First-principles data

[PBEsol] lead tin telluride PbSnTe2 (No. 166), (11-20) slab, slab thickness = 4.5 Å: ionization potential = 4.54 eV
[PBE] SnSiO4 (Cmmm), (010) surface, 6.4 Å film: ionization potential = 7.48 eV
[PBE] NbSSe, 2D form (remark: doubtful): density of states within about 0.4 eV of the Fermi level = 0.688 states/eV per atom
[r²SCAN+D3(BJ)] Al3PAs2 (No. 156) (remark: doubtful: it includes the strain energy of another functional's geometry): formation energy = -0.63 eV/atom
[PBE0@PBE] α-cristobalite SiO2 (No. 92), substitutional antimony on the silicon site, 1 out of 8: computed widest gap near the Fermi level = 3.225 eV, computed gap between filled and empty levels = 2.658 eV, net spin moment of the cell = 1 μB, largest spin moment on one atom = 0.192 μB [experimental value: undoped SiO2 (hexagonal, P3121): band gap = 8.9 eV (direct)]
[PBEsol] intermetallic HfZrCu (No. 107), (1 0 0) slab, slab thickness = 7.9 Å: density of states within about 0.2 eV of the Fermi level = 1.015 states/eV per atom
[PET-OMat-S (machine-learned potential)] yttrium gold germanide YAuGe (No. 186), (11-20) slab, slab thickness = 4.5 Å: surface energy = 1.10 J/m2
[r²SCAN+rVV10] ordered W0.5Mo0.5O3 (No. 31), 2D form, 1-layer (remark: doubtful): electron affinity = 6.89 eV
[PET-OMat-S (machine-learned potential)] L11 PtCu (No. 166), substitutional palladium on the platinum site, 1 out of 16: substitution energy = 0.15 eV
[rev-vdW-DF2] MoReS2Se2 (No. 1) (remark: doubtful: the cell's symmetry or starting geometry may have kept it from a lower structure): density of states within about 0.4 eV of the Fermi level = 0.401 states/eV per atom
[PBE] intermetallic Na2CdPb (No. 216), neutral cadmium on the lead site, 32-atom host supercell, chemical potentials taken from the elemental phases: formation energy = 0.07 eV
[PBE] intermetallic TlBi2 (No. 191), (11-20) slab, slab thickness = 8.6 Å: computed band gap = 0.00 eV [experimental value: bulk TlBi2 (P6/mmm): band gap = 0 eV (a metal, no gap)]